| formula | symmetry | case | theory | remark | result | measured |
|---|---|---|---|---|---|---|
| AlN(11-20) surface | - | film 7.8 angstroms in thickness | PET-OMat-S+D3(BJ) (machine-learned potential) | - | surface energy 2.73 J/m2 | - |
| PbSnCdCl6 | P312, trigonal | - | DFT-r2SCAN | doubtful: it includes the strain energy of another functional's geometry | formation energy -1.23 eV/atom | - |
| Sn3Au4Sc4Ge | P-43m, cubic | - | DFT-r2SCAN | doubtful: the gap is so narrow that the bands may be inverted | hole mass (harmonic mean over directions) 0.287 m_e | - |
| ordered Mg0.5Cd0.5Cl2 | C2/m, monoclinic | isolated sheet, 2 ML | GLLB-SC | - | calculated band gap 6.64 eV | - |
| O'3-NiNaO2 | - | - | DFT-PBEsol | - | calculated band gap 0.00 eV | - |
| ZnMg2O3(10-10) surface | P-3m1, trigonal | film 5.2 angstroms in thickness | PET-MAD-S 1.6 (machine-learned potential) | - | surface energy 2.54 J/m2 | - |
| CuPt-type In0.5Al0.5P | - | - | PBE+D3(BJ) | - | elastic constant C44 33.36 GPa | - |
| WMoAl10 | P312 | neutral W-on-Al antisite (site 4 of 5), 36-atom cell, from the pure elements | PET-OMAD-S (machine-learned potential) | - | formation energy 0.85 eV | - |
| W3TaSi8 | P4/mmm, tetragonal | - | optB88-vdW | - | density of states within about 0.4 eV of the Fermi level 0.221 states/eV per atom | - |
| Ga2InSc3N6 | P2/m, monoclinic | - | PET-MAD-S 1.6 (machine-learned potential) | - | transverse speed of sound in a polycrystal 4.564 km/s; elastic Debye temperature 680.1 K | - |
| InAgTe2 | P-421m | (100) surface, 11.0 Å film | r²SCAN+D3(BJ) | - | electron affinity 4.74 eV | - |
| Li6VCl8 | Fm-3m | neutral Cl vacancy (6-fold site), 30-atom cell | DFT-PBE | doubtful: the moment doesn't fit the electron count, so bands are partly filled on this k-mesh | net spin moment of the cell 6.111 μB; largest spin moment on one atom 3.123 μB | - |
| Bi2Sb2Se3Te3 | Cm, monoclinic | neutral missing Se atom (site 2 of 3), 30 atoms per supercell | r²SCAN+D3(BJ) | - | mean outward shift of the defect site's first shell of neighbours -0.112 Å; largest shift of a host atom 0.594 Å | - |
| Co5IrMoW | Amm2, orthorhombic | - | DFT-PBEsol | - | volume 11.7 Å³/atom | - |
| MoSSe | P-3m1, trigonal | isolated sheet, 3 ML | HSE06@PBE | - | calculated band gap 1.23 eV | MoSSe (P3m1): band gap = 1.96 eV (film, 1 layer, 13 K, scanning tunnelling spectroscopy) |
| ordered NbMo0.5W1.5 | P3m1, trigonal | - | DFT-PBEsol | - | density of states within about 0.4 eV of the Fermi level 0.515 states/eV per atom | - |